r2SCAN+D4 gives α-diarsenic triselenide a calculated band gap of 1.53 eV. Measurements on As2Se3 (P21/c) find a band gap of 1.8 eV.
r²SCAN gives tetragonal neodymium oxytelluride in I4/mmm (remark: 4f levels left out) a calculated band gap of 1.97 eV.
r²SCAN predicts that tetragonal NbPt in P4/mmm has a calculated band gap of 0.00 eV. In the lab, NbPt (phase not stated) shows a band gap of 0 eV (a metal, no gap).
HSE gives tetragonal Mg2GeTe4 in I-4 a calculated band gap of 1.50 eV.
r²SCAN gives fluorite europous fluoride a calculated band gap of 0.05 eV.
r2SCAN+U predicts that orthorhombic dilithium cuprate in Immm has a calculated band gap of 1.88 eV.
r2SCAN+rVV10 predicts that tetragonal Ta2W3Re2Al2 in I4/mmm has a calculated band gap of 0.00 eV.
HSE gives tetragonal AuTaN2 in P42/mcm a calculated band gap of 0.73 eV.
DD-r2SCANH with spin-orbit coupling predicts that tetragonal cadmium diarsenide in I4122 has a calculated band gap of 0.98 eV. In the lab, it shows a band gap of 1.0 eV (298 K).
HSE predicts that triclinic Na3CuNb2Sb2O12 in P-1 has a calculated band gap of 1.34 eV.
HSE gives monoclinic Bi3CrGeVO12 in P21/m a calculated band gap of 2.99 eV.
r2SCAN+U predicts that triclinic Mn2InSbO6 in P-1 has a calculated band gap of 1.16 eV.
HSE predicts that orthorhombic BeNiF6 in Pbca has a calculated band gap of 3.84 eV.
G0W0 with spin-orbit coupling predicts that tetragonal CsCdAs in P4/nmm has a calculated band gap of 0.88 eV.
HSEsol gives triclinic Cs24Sn7As2Te22Se in P1 (nonmagnetic calculation) a calculated band gap of 0.73 eV.
HSE gives tetragonal CrO(PO4) in P4/n a calculated band gap of 2.86 eV.
r²SCAN predicts that tetragonal Ba4Pm2Cu5TaO14 in P4/mbm (remark: 4f levels left out) has a calculated band gap of 0.00 eV.
HSE06 with spin-orbit coupling predicts that Ba6Si2O in P21/c has a calculated band gap of 0.33 eV.
HSE gives GaSe in C2/c a calculated band gap of 0.94 eV. When GaSe (phase not stated) is measured, the band gap is 2.05 eV (298 K).
HSEsol gives orthorhombic ordered MgTe0.75S0.25 in Pmm2 a calculated band gap of 2.56 eV.
r2SCAN+rVV10 predicts that Al3SbAs2 in Imm2 has a calculated band gap of 1.31 eV.
HSE gives MnIn22SiAs8Se24 in Cm a calculated band gap of 0.91 eV.
HSE predicts that Cs3ZnF5 in I4/mcm has a calculated band gap of 6.48 eV.
HSE predicts that orthorhombic BaB3N4H in Pnma has a calculated band gap of 3.77 eV.
r²SCAN gives Sc3Zr7Mo2N12 in C2/m a calculated band gap of 0.00 eV.
DD-r2SCANH with spin-orbit coupling gives triclinic SrNb3F9 in P-1 a calculated band gap of 3.28 eV.
HSEsol gives monoclinic Ba24Sb7(BO3)8F in Cm a calculated band gap of 0.76 eV.
r2SCAN+D4 predicts that orthorhombic AgTe in Pmmn has a calculated band gap of 0.00 eV. Measurements on AgTe (orthorhombic, Pnma) find a band gap of 0.73 eV.
r²SCAN predicts that Au3Ga2 in P4132 has a calculated band gap of 0.00 eV.
HSE gives RbPb2I4Br in I4/mcm a calculated band gap of 3.08 eV.
HSE gives tetragonal ordered Sn0.1Ge0.9 in I-4 a calculated band gap of 0.50 eV. When Sn0.1Ge0.9 (alloy, Fd-3m) is measured, the smallest direct gap is 0.53 eV (film, 59 nm, 82 K, photovoltage spectroscopy).
HSE gives monoclinic ordered Ba0.5Ca0.5WO4 in C2/m a calculated band gap of 6.49 eV.